DFT results

With DFT-LDA, we obtain for Sn2Ge3SeTe4 [No. 44] an average volume per atom of 27.0 A^3/atom. With r2SCAN meta-GGA, we obtain for rutile tin dioxide [No. 136] a lowest q = 0 optical phonon frequency ν_opt (minus sign if imaginary) of 118.4 cm⁻¹, an average lattice thermal conductivity at 300 K of 46.96 W m-1 K-1, a lattice thermal conductivity κ⊥ (normal to c) at 300 K of 39.28 W m-1 K-1, a κph ∥ c at 300 K of 62.32 W m-1 K-1 and a directionally averaged lattice thermal conductivity at 300 K without isotope scattering of 49.79 W m-1 K-1. Experiment gives it a thermal conductivity of 0.302 W/(cm K) (ceramic, 310.5 K, 98 wt% SnO2, bulk density 6.56 g/cm3), a thermal conductivity of 55 W/(m K) (rutile, in the basal plane) and a thermal conductivity of 98 W/(m K) (along c, 300 K). Calculations on Be2ZnSSe2 [No. 36] with mBEEF yield an orientationally averaged effective hole mass (harmonic average) of 0.572 m_e. With r2SCAN meta-GGA, we obtain for RuPtAgAl3 [No. 38] a dimensionless electron–phonon coupling λel-ph of 0.625 and an electron mean free path λ (300 K) of 3.637 nm.